With HSE06, we obtain for Ba2PdTe (R-3m, #166) an atomic volume of 39.5 Å3/atom.
With SevenNet-0 (machine-learned potential), we obtain for Rh2CoAl3 (Cmmm) an atomic volume of 13.0 Å3/atom.
Calculations on Y2Pt3PdAl2 (P3m1) (-1.5% uniaxial strain along [0001]) with r2SCAN yield an atomic volume of 18.5 Å3/atom.
With SevenNet-l3i5 (machine-learned potential), we obtain for BaZn2O3 (Immm, #71) an atomic volume of 13.9 Å3/atom.
With PET-OMat-S (machine-learned potential), we obtain for Ga3N2As (R3, #146) an atomic volume of 15.3 Å3/atom.
Calculations on Cs2SeS2 (Cmc21, #36) with HSE06 yield an atomic volume of 36.7 Å3/atom.
Calculations on HfSeBr2 (R3m, #160) with HSE06 yield an atomic volume of 32.4 Å3/atom.
Calculations on ZrSi5Ge6 (P3m1, #156) with PBEsol yield an atomic volume of 22.4 Å3/atom.
Calculations on Ru4Rh2NiAl7 (C2/m, #12) (at p = 9 GPa) with MACE-MPA-0 (machine-learned potential) yield an atomic volume of 12.8 Å3/atom.
With PET-OMat-S (machine-learned potential), we obtain for MoInO4 (P-3m1) an atomic volume of 19.0 Å3/atom.
With PBEsol, we obtain for Na3TaF8 (C2/c, #15) (at p = 8 GPa) an atomic volume of 10.9 Å3/atom. In the lab, Na3TaF8 (C2/c) at ambient pressure shows a volume of 12.28 Å³/atom (153 K, diffraction).
Calculations on CaTiF5 (C2/c, #15) with HISS yield an atomic volume of 15.0 Å3/atom. Experiment gives CaTiF5 (C2/c) a volume of 14.94 Å³/atom (293 K, diffraction).
Calculations on Sr2PdGa3 (Fmmm, #69) with r2SCAN yield an atomic volume of 25.3 Å3/atom.
With PBEsol, we obtain for Ti4VIn3 (I4/mmm) (+3% uniaxial strain along [100]) an atomic volume of 17.6 Å3/atom.
Calculations on Ba3SrZn3Cl14 (P31m, #157) with PBEsol yield an atomic volume of 24.9 Å3/atom.
With PET-MAD-S 1.6 (machine-learned potential), we obtain for RaNiCl6 (R-3m, #166) an atomic volume of 25.7 Å3/atom.